First-principles data

| compound | symmetry | theory | remark | average volume per atom [Å3/atom] | observed |
|---|---|---|---|---|---|
| TlPbI3 | Cmcm | AM05 | - | 41.5 | volume = 40.81 Å³/atom (diffraction) |
| Li1 O8 V3 | P21/m, monoclinic | GGA-PBE | - | 11.8 | volume = 11.48 Å³/atom (diffraction) |
| wurtzite MgTe | P63mc, hexagonal | BEEF-vdW | - | 35.1 | volume = 32.42 Å³/atom (diffraction) |
| Br2 Mn1 | P-3m1, trigonal | revPBE | it relaxed far from the starting structure | 38.7 | - |
| Pd1 Zr1 | Cmcm, orthorhombic | vdW-DF3-opt2 | - | 18.8 | - |
| scheelite LiYF4 | - | RPBE | - | 12.9 | volume = 11.93 Å³/atom (diffraction) |
| S3 Ta1 Tl1 | Pnma, orthorhombic | LDA | - | 21.4 | volume = 22.97 Å³/atom (diffraction) |
| Er1 Si1 | Cmcm, orthorhombic | RPBE | - | 21.5 | volume = 20.52 Å³/atom (diffraction) |
| rhombohedral CrBr3 | - | HSEsol | - | 27.6 | volume = 25.74 Å³/atom (diffraction) |
| C15 NbCo2 | Fd-3m, cubic | HSEsol | - | 13.2 | volume = 12.95 Å³/atom (diffraction) |
| 3R-ZrCl2 | R3m, rhombohedral | r2SCAN+D3 | - | 21.4 | volume = 21.33 Å³/atom (diffraction) |
| sinoite (Si2ON2) | - | HSE06+D3 | - | 11.6 | volume = 11.70 Å³/atom (diffraction) |